| crystal | symmetry | case | method | average volume per atom [Å³ per atom] | lab value |
|---|---|---|---|---|---|
| Ga3AlP4 | R3m | - | PET-MAD-S 1.6 (machine-learned potential) | 20.3 | - |
| Na₅PH₂ | P4/mmm | - | PET-OMat-S+D3(BJ) (machine-learned potential) | 20.6 | - |
| fcc silver | - | - | GGA-PBE | 17.8 | volume 17.06 Å³/atom (diffraction) |
| B3 hafnium nitride | - | at 5 GPa | GGA-PBEsol | 14.0 | HfN (Fm-3m) at ambient pressure: volume 11.53 Å³/atom (diffraction) |
| Ge₅SiN₈ | R3̄m | -1.5% biaxial strain in the (0001) plane | GGA-PBE | 9.7 | - |
| Ta5WN3 | Cm | -1% biaxial strain in the (100) plane | PET-OMAD-S (machine-learned potential) | 12.8 | - |
| CdHgZn2S4 | P3m1 | - | GGA-PBEsol | 22.1 | - |
| SnGeS2Se2 | Pm | +0.8% uniaxial strain along [001] | PBE+D3(BJ) | 22.5 | - |
| 2H ε-gallium selenide | - | - | LDA | 23.7 | volume 24.14 Å³/atom (diffraction) |
| tin monoxide (SnO) | F4̄3m | - | LDA | 19.5 | SnO (P4/nmm): volume 17.48 Å³/atom (diffraction) |
| strontium cerate (SrCeO₃) | P3m1 | +2.4% biaxial strain in the (0001) plane | CHGNet 0.3.0 (machine-learned potential) | 16.1 | - |
| RbKCoO₂ | P2₁2₁2₁ | - | PBE+U | 20.6 | - |